First-principles data

1. beryllium manganese oxide (BeMn2O8) (P-3m1, no. 164): optB86b-vdW+U volume 12.4 Å³/atom
2. magnesium manganese tin germanide (Mg4Mn4Sn3Ge) (I4mm, no. 107): DFT-PBEsol energy of formation -0.05 eV/atom
3. In3Al2P2Sb3 (R3m, no. 160): MACE-MPA-0+D3(BJ) (machine-learned potential) (remark: without LO-TO splitting) top optical phonon 382 cm-1
4. B2NP (P-4m2, no. 115): AM05 lowest optical phonon at the zone centre (negative if imaginary) 397.7 cm⁻¹
5. CuGaSi2O6 (R32, no. 155): SevenNet-0 (machine-learned potential) energy of formation -1.79 eV/atom
6. MoPt3 intermetallic (P4/mmm, no. 123): DFT-r2SCAN (remark: without LO-TO splitting) top optical phonon 236 cm-1
7. sodium mercury fluoride (Na3HgF6) (R3, no. 146): DFT-PBEsol volume 14.5 Å³/atom
8. strontium hafnium platinum arsenide (SrHfPtAs2) (I-4m2, no. 119): DFT-r2SCAN volume 22.8 Å³/atom
9. Al4PAsSb2 (I-4, no. 82): DFT-r2SCAN (remark: without LO-TO splitting) top optical phonon 398 cm-1
10. cesium gold magnesium telluride (CsAuMgTe2) (Cmme, no. 67): DFT-r2SCAN (remark: without LO-TO splitting) top optical phonon 285 cm-1
11. ZnCN2 (I-42d, no. 122): HSE06+BSE binding energy of the lowest direct exciton 0.796 eV, energy of the lowest bright exciton 4.470 eV, refractive index at 589 nm with excitons 1.980
12. SrSnTeO6 (P312, no. 149): PBE0-1/3 elastic constant C33 108.2 GPa, elastic constant C44 40.87 GPa, Poisson's ratio (Hill average) 0.289, longitudinal speed of sound in a polycrystal 5.564 km/s, transverse speed of sound in a polycrystal 3.030 km/s, elastic Debye temperature 413.4 K
13. Rb2TeO3 (P321, no. 150), -1.5% isotropic strain within the (0001) plane: DFT-HSE06 lowest optical phonon at the zone centre (negative if imaginary) 55.89 cm⁻¹
14. GaH3 (Immm), on the lattice of AlH3: rev-vdW-DF2 density of states within about 0.2 eV of the Fermi level 0.149 states/eV per atom
15. SnCd5S2Te4 (Cm, no. 8): DFT-HSE06 theoretical band gap 0.00 eV
16. BaCuAg (Amm2): SOGGA density of states within about 0.4 eV of the Fermi level 0.446 states/eV per atom, energy of mixing from BaAg2 and BaCu2 in the P6/mmm structure 14.72 meV/atom
17. BeCN2 (I-4m2, no. 119), at a pressure of 2.5 GPa: DFT-r2SCAN theoretical band gap 4.06 eV
18. TlInSe (P21/m): DFT-PBEsol lattice constant a 3.916 Å, lattice constant b 5.307 Å, lattice constant c 8.828 Å, density 7.398 g/cm³, mean distance to the nearest neighbour 2.875 Å, mean distance from Tl to its 14 nearest neighbours 3.721 Å
19. Sn2S3Se (P-3m1): HSE06+D3(BJ) volume 22.5 Å³/atom
20. TiNbAl6 intermetallic (Cmmm, no. 65): DFT-PBEsol lowest optical phonon at the zone centre (negative if imaginary) 164.8 cm⁻¹, electron-phonon coupling constant λ 0.122, electrons' mean free path at 300 K 17.68 nm
21. YInGaAlN4 (Pm): LDA+SOC (remark: doubtful: it includes the strain energy of another functional's geometry) energy of mixing from YGa2AlN4 and YIn2AlN4 in the Pmm2 structure 0.912 meV/atom
22. barium magnesium chromium oxide (Ba2MgCrO6) (Fm-3m, no. 225): DFT-PBEsol (remark: without LO-TO splitting) top optical phonon 720 cm-1
23. dolomite-type SrMgC2O6: TASK theoretical smallest direct gap 6.765 eV
24. NiAuIn4 (P4/mmm): DFT-r2SCAN energy of formation -0.25 eV/atom
25. YMnIr2Al intermetallic (I-4m2, no. 119): AM05 (remark: not the ground state) density of states within about 0.2 eV of the Fermi level 0.821 states/eV per atom, spin polarisation near the Fermi level 20.17 %, largest spin moment on one atom 3.039 μB
26. hexagonal InN, uniaxially strained by +1.5% along [1-100]: GFN1-xTB (tight binding) volume 17.5 Å³/atom; vs experiment: unstrained InN (P63mc): volume = 15.39 Å³/atom (diffraction)
27. BiSbSe3 (R3m, no. 160), at a pressure of 3 GPa: HSE06+D3(BJ) volume 25.0 Å³/atom
28. strontium lanthanum silver selenide (SrLaAgSe3) (C2/m, no. 12): DFT-r2SCAN mean distance from Se to its 2 nearest neighbours 2.876 Å
29. ZrNi2Cu intermetallic (I4/mmm, no. 139): MACE-MPA-0 (machine-learned potential) bulk modulus 156 GPa
30. Ti3Mo5 intermetallic (P-4m2, no. 115): HISS theoretical band gap 0.00 eV
31. Rb2In2PbSn intermetallic (P4mm, no. 99): DFT (LDA) bulk modulus 23 GPa
32. Cd4MgSeTe4 (R3m, no. 160): DFT-r2SCAN lowest optical phonon at the zone centre (negative if imaginary) 21.60 cm⁻¹, mean lattice thermal conductivity at 300 K 4.387 W/(m K), lattice thermal conductivity across the c axis at 300 K 4.720 W/(m K), mean lattice thermal conductivity at 300 K with a single isotope of each element 4.465 W/(m K)